{"compound": "rhombohedral KLi2As", "space_group": "R-3m, no. 166", "method": "HISS", "computed band gap [eV]": 1.3}
{"compound": "tetragonal PdAg4Zn5(1 0 1) surface", "space_group": "P4/mmm, no. 123", "system": "12.1 Å film", "method": "r²SCAN+SOC", "surface energy [J/m2]": 1.2}
{"compound": "hexagonal Ti6Ga2P", "space_group": "P-62m, no. 189", "system": "hafnium-for-titanium substitution (Hf_Ti) (12-fold site), 1 in 18", "method": "r2SCAN meta-GGA", "lattice constant a [Å]": 6.979, "lattice constant c [Å]": 3.435, "mean distance from the doped site to its 12 nearest neighbours [Å]": 2.884, "change in volume per atom [%]": 1.338}
{"compound": "ScHf3Pt2", "system": "(110) slab, about 8 Å thick (on the ordered crystal's own axes), with Li for the outermost Sc", "method": "r2SCAN meta-GGA", "work function [eV]": 3.5}
{"compound": "tetragonal VW2", "space_group": "I4/mmm, no. 139", "method": "HSE06 hybrid DFT", "computed band gap [eV]": 0.0}
{"compound": "La2Pt6PdB", "space_group": "R-3m", "system": "Y substituting for La, 1 in 8", "method": "r2SCAN meta-GGA", "substitution energy [eV]": 0.2}
{"compound": "cubic MnRuNiGa", "space_group": "F-43m, no. 216", "system": "neutral ruthenium-on-gallium antisite defect (Ru_Ga), 32-atom cell, from the pure elements", "method": "MACE-MPA-0 (machine-learned potential)", "formation energy [eV]": 2.2}
{"compound": "monoclinic VTeSe4", "space_group": "C2/m, no. 12", "system": "polonium-for-tellurium substitution (Po_Te), 1 in 6", "method": "HSE06+D3(BJ)", "net spin moment of the cell [μB]": 6.272, "largest spin moment on one atom [μB]": 1.724}
{"compound": "hexagonal MgYAl(10-10) surface", "space_group": "P63/mmc, no. 194", "system": "8.7 Å film", "method": "SOGGA", "work function [eV]": 3.5}
{"compound": "cubic Fe15Pd", "space_group": "Pm-3m, no. 221", "system": "neutral palladium-on-iron antisite defect (Pd_Fe) (site 1 of 4), 32-atom cell", "method": "r2SCAN meta-GGA", "mean outward shift of the defect site's first shell of neighbours [Å]": 0.054, "largest shift of a host atom [Å]": 0.054}
{"compound": "TiTa2Ru5Al2", "space_group": "P4/mmm", "system": "(101) surface, 12.1 Å film", "method": "HISS", "density of states within about 0.2 eV of the Fermi level [states/eV per atom]": 0.296}
{"compound": "monoclinic Sc2RhGeSi", "space_group": "C2/m, no. 12", "system": "neutral germanium vacancy (V_Ge), 30-atom cell", "method": "HSEsol", "density of states within about 0.4 eV of the Fermi level [states/eV per atom]": 0.462}
{"compound": "rhombohedral Mg2PtGaO6", "space_group": "R3, no. 146", "system": "silicon-for-gallium substitution (Si_Ga), 1 in 4", "method": "r2SCAN meta-GGA", "density of states within about 0.4 eV of the Fermi level [states/eV per atom]": 0.381}
{"compound": "LaBi2Sn3O6Br3", "space_group": "Cm", "method": "r2SCAN meta-GGA", "formation energy [eV/atom]": -1.7}
{"compound": "tetragonal Au5Ni4", "space_group": "I4/mmm, no. 139", "method": "DFT (PBEsol)", "net magnetic moment [μB/atom]": 0.1}
{"compound": "orthorhombic MgNiSn2", "space_group": "Cmmm, no. 65", "system": "cobalt-for-nickel substitution (Co_Ni), 1 in 9", "method": "DFT (PBEsol)", "substitution energy [eV]": 0.4}
{"compound": "trigonal FeIr2", "space_group": "P-3m1, no. 164", "method": "vdW-DF-cx", "computed band gap [eV]": 0.0}
{"compound": "Ag2CuAsO4", "space_group": "P1", "method": "DFT (PBEsol)", "computed gap between filled and empty levels [eV]": 0.105}
{"compound": "Rb2Mn3O4", "space_group": "P-1", "system": "Fe substituting for Mn (site 2 of 2), 1 in 12", "method": "r²SCAN+rVV10", "remark": "not the ground state", "substitution energy [eV]": 1.1}
{"compound": "orthorhombic Mo4Pt3Ag", "space_group": "Cmm2, no. 35", "method": "SOGGA11", "density of states within about 0.4 eV of the Fermi level [states/eV per atom]": 0.680}
{"compound": "monoclinic Ta2W3Mo2", "space_group": "C2/m, no. 12", "system": "neutral interstitial nitrogen (N_i), 28-atom cell", "method": "r²SCAN+D3(BJ)-ATM+SOC", "density of states within about 0.4 eV of the Fermi level [states/eV per atom]": 0.478}
{"compound": "orthorhombic Au2O3", "space_group": "Fdd2, no. 43", "method": "HSE06 hybrid DFT", "volume [Å³/atom]": 13, "lab value": "volume 12.95 Å³/atom (diffraction)"}
{"compound": "Hf3Zr3GaBi2", "space_group": "P-62m", "system": "(10-10) surface, 13.2 Å film", "method": "DFT (PBEsol)", "surface energy [J/m2]": 1.6}
{"compound": "monoclinic Sr3Pt8Zn", "space_group": "Cm, no. 8", "system": "neutral strontium vacancy (V_Sr) (next to 12 Pt and 4 Sr), 36-atom cell", "method": "DFT (PBEsol)", "density of states within about 0.4 eV of the Fermi level [states/eV per atom]": 0.514}